First-principles data

Crystal  Space group  Case  Functional  Remark  Result  experiment
elpasolite Cs2AgSbCl6  -  -  HSE06 hybrid DFT  -  heat of formation -1.39 eV per atom  -
antifluorite Na2S  Fm-3m  -  vdW-DF2  -  volume 23.8 Å3/atom  volume = 23.39 Å³/atom (diffraction)
NbI5  P-1  -  r2SCAN meta-GGA  -  volume 41.8 Å3/atom  volume = 37.95 Å³/atom (diffraction)
Ce3Ga3Ge2O10S3  P-62c  -  r2SCAN+D4  -  heat of formation -2.40 eV per atom  -
half-Heusler ZrNiSn  -  -  GGA-PBEsol  -  volume 18.6 Å3/atom  volume = 18.91 Å³/atom (diffraction)
triclinic RuP4  -  -  vdW-DF-cx  -  length of lattice vector a 4.716 angstrom; b 7.149 angstrom; unit-cell parameter c 7.531 angstrom; interaxial angle alpha 111.12 °; β 90.38 °; γ 100.47 °  a = 4.713 Å (diffraction, on the paper's own axes)
Ti2InC  P63/mmc  -  PBE+D3  -  isotropic shear modulus 107 GPa; effective isotropic Young modulus Y 257 GPa; Poisson coefficient ν in the isotropic approximation 0.195; elastic tensor component C11 306 GPa; elastic tensor component C12 71.4 GPa; elastic tensor component C13 61.0 GPa  -
tetragonal GdRh2Si2  I4/mmm  -  DFT-LDA  -  spin moment per Gd atom 6.98 μ_B  -
chalcopyrite CdSiAs2  -  -  r2SCAN+D3  -  calculated bandgap 1.20 eV  band gap = 1.6 eV
hexagonal Ba4Ge3S9Cl2  P63  -  PBE0  -  volume 28.9 Å3/atom  volume = 27.96 Å³/atom (293 K, diffraction)
A15 Cr3Ga  Pm-3n  -  AM05  -  spin moment per Cr atom 0.00 μ_B  -
orthorhombic CsDyZnTe3  Cmcm  -  B3LYP  -  length of lattice vector a 4.523 angstrom; b 17.601 angstrom; unit-cell parameter c 11.953 angstrom  a = 4.384, b = 16.709, c = 11.619 Å (153 K, diffraction, on the paper's own axes)
orthorhombic Mo2BC  Cmcm  -  rVV10  -  elastic tensor component C33 538 GPa; elastic tensor component C44 167 GPa; elastic tensor component C66 172 GPa  -
C15 ZrFe2  -  -  r2SCAN0  -  length of lattice vector a 7.258 angstrom  a = 7.064 Å (polycrystal, X-ray diffraction at room temperature)
Cs2W3O9(TeO3)  P63  -  PBE+D3  -  static relative permittivity 22.1  -
wolframite-type FeWO4  -  -  MS2  -  spin moment per Fe atom 0.00 μ_B  ordered moment = 4.75 μB (for Fe, 30 K, neutron powder diffraction)
matlockite-type BaClF  -  -  RPBE  -  isotropic shear modulus 14.7 GPa; effective isotropic Young modulus Y 38.4 GPa; Poisson coefficient ν in the isotropic approximation 0.307; elastic tensor component C11 56.2 GPa; elastic tensor component C12 18.2 GPa; elastic tensor component C13 25.9 GPa  C11 = 71.9 GPa (sound velocities), C12 = 28.2 GPa (sound velocities), C13 = 31.9 GPa (sound velocities)
green phase BaSm2CuO5  -  -  r2SCANh  -  volume 14.4 Å3/atom  volume = 14.42 Å³/atom (diffraction)
monoclinic LiV3O8  P21/m  -  GGA-PBE  -  calculated bandgap 1.56 eV  -
half-Heusler LuPtBi  F-43m  -  PBE0  -  volume 24.2 Å3/atom  -
MgNi3C  Pm-3m  -  revTPSS  -  volume 10.8 Å3/atom  -
orthorhombic NaNO2  Imm2  -  rev-vdW-DF2  -  calculated minimum vertical gap between the valence and conduction bands 2.60 eV  optical gap = 3.14 eV (293.15 K, optical absorption edge)
cubic InTe  Fm-3m  -  revPBE  the same as its TO mode, since it is a metal in this method  Γ-point LO phonon wavenumber 70.8 1/cm  -
cubic Mg2Si  Fm-3m  -  r2SCAN meta-GGA  -  elastic tensor component C33 128 GPa; elastic tensor component C44 50.3 GPa; elastic tensor component C66 50.3 GPa  C44 = 46.4 GPa (single crystal, 298 K, adiabatic)
γ′-Ni3Al  -  -  PBE+D3  -  heat of formation -0.46 eV per atom  formation enthalpy = -0.3967 eV/atom (cubic, 298 K)
orthorhombic Cr3C2  -  -  MS2  -  heat of formation 0.02 eV per atom  formation enthalpy = -21.01 kcal/mol (orthorhombic)
zinc-blende GaP  F-43m  on the r2SCAN structure  QSGW with the vertex  -  calculated bandgap 2.50 eV  band gap = 2.26 eV (300 K)
NaB3O5  P21/c  -  HSE06 hybrid DFT  -  heat of formation -2.49 eV per atom  formation enthalpy = -2299.1 kJ/mol (monoclinic, 298 K)
rock salt BaO  Fm-3m  -  BEEF-vdW  -  calculated minimum vertical gap between the valence and conduction bands 2.30 eV  smallest direct gap = 3.98 eV (NaCl type, single crystal, 2 K, direct gap at X point)
cubic AlSb  F-43m  -  r2SCAN0  -  static relative permittivity 10.5  static permittivity = 11 (zincblende)
half-Heusler TiCoSb  F-43m  -  r2SCAN+rVV10  -  K0 159 GPa  -
ilmenite NaBiO3  R-3  -  optB88-vdW  -  heat of formation -1.32 eV per atom  -